DFT results

When Cs2NaBiCl6 (Fm-3m) is calculated with r2SCAN, the volume per atom is 32.3 Å^3/atom. Experiment gives Cs2NaBiCl6 (Fm-3m) a volume of 31.87 Å³/atom (298 K, diffraction).
When orthorhombic K3SbS4 is calculated with r2SCAN, the ΔE_f is -1.07 eV atom⁻¹.
We ran vdW-DF3-opt2 on orthorhombic Co2Si and found that its ΔE_f is -0.45 eV atom⁻¹. In the lab, it shows a formation enthalpy of -27.6 kcal/mol (298 K, listed as formation energy).
When β-brass (CuZn) (Pm-3m) is calculated with r²SCAN+rVV10, the elastic tensor component C33 is 154 GPa, the elastic tensor component C44 is 103 GPa and the elastic tensor component C66 is 103 GPa. In experiments on it, the C44 is 82.4 GPa (experiment).
We ran revPBE+D3 on rutile RuO2 and found that its unit cell dimension a is 4.499 Å and its c-axis lattice parameter is 3.114 Å. Experiment gives RuO2 (P42/mnm) a = 4.51, c = 3.11 Å (tetragonal).
When Y2Fe14B (P42/mnm) is calculated with r2SCAN, the volume per atom is 13.4 Å^3/atom. Experimentally, Y2Fe14B (P42/mnm) has a volume of 13.54 Å³/atom (diffraction).
We ran BLYP on palmierite-type Ba3V2O8 (remark: the highest polar mode's) and found that its zone-center transverse-optic mode frequency ω_TO is 827 cm^-1.
We ran PBE0 on Pb2VO2(SeO3)2Cl (P21) (on the r2SCAN structure) and found that its computed E_g (direct) is 3.36 eV.
When AlB2-type MgB2 (P6/mmm) is calculated with HSE06, the θ_D is 1066 K. When it is measured, the Debye temperature is 965 K (polycrystal, calorimetric).
We ran r2SCAN on chalcopyrite AgInTe2 and found that its unit cell dimension a is 6.516 Å and its c-axis lattice parameter is 12.839 Å. In experiments on it, a = 6.43, c = 12.64 Å (chalcopyrite, polycrystal, X-ray powder diffraction).
When ZnBr2 (I41/acd) is calculated with r²SCAN+rVV10, the volume per atom is 28.6 Å^3/atom. Experiment gives ZnBr2 (I41/acd) a volume of 29.42 Å³/atom (diffraction).
When hexagonal P4O10 (R3c) is calculated with HSEsol, the computed band-gap energy is 7.92 eV. Experiment gives P4O10 (amorphous) an optical gap of 8.6 eV (UV absorption edge).
When double perovskite Ca2AlNbO6 is calculated with r²SCAN+rVV10, the ε(0) is 22.5. As measured, it has a static permittivity of 27 (ceramic, at 7.02 GHz).
When hexagonal LaBr3 (P63/m) is calculated with HSE06+D3, the computed band-gap energy is 4.64 eV. In the lab, it shows a band gap of 5.9 eV.
We ran B3LYP on orthorhombic PbHfO3 (Pbam) and found that its computed band-gap energy is 4.41 eV. When it is measured, the band gap is 3.4 eV (perovskite, optical measurement).
When farringtonite Mg3(PO4)2 (P21/c) is calculated with AM05, the volume per atom is 12.5 Å^3/atom. Experimentally, it has a volume of 12.18 Å³/atom (diffraction).
We ran r²SCAN+D4 on MnB4 (P21/c) and found that its ΔE_f is -0.26 eV atom⁻¹.
We ran PBE on Cr3B4 (Immm) and found that its unit cell dimension a is 2.939 Å, its lattice parameter b is 2.919 Å and its c-axis lattice parameter is 13.018 Å. In the lab, it shows a = 2.952, b = 2.986, c = 13.02 Å (diffraction, on the paper's own axes).
We ran vdW-DF-cx on rocksalt LaN and found that its unit cell dimension a is 5.260 Å. Experiment gives it a = 5.3 Å (NaCl type).
We ran r2SCAN on Cr3Ir (Pm-3n) and found that its ΔE_f is -0.04 eV atom⁻¹.
We ran DD-RSH-CAM on B1 NaF (on the r2SCAN structure) and found that its computed band-gap energy is 13.71 eV. Experiment gives it a band gap of 11.6 eV (NaCl structure).
We ran PBE on Heusler LiPd2Ge (Fm-3m) and found that its unit cell dimension a is 6.080 Å. As measured, LiPd2Ge (Fm-3m) has a = 6.01 Å (Heusler (L2_1A type), X-ray diffraction).
When zincblende AlN is calculated with BLYP, the ΔE_f is -1.52 eV atom⁻¹. Experimentally, AlN (P63mc) has a formation enthalpy of -318 kJ/mol (298 K, Kubaschewski thermochemical tables).
We ran HSEsol on zincblende AlP and found that its ω_max(Γ) with LO-TO splitting is 509 cm^-1 and its LO phonon frequency at Γ is 509 cm^-1. In the lab, it shows a zone-centre LO phonon of 15.03 THz.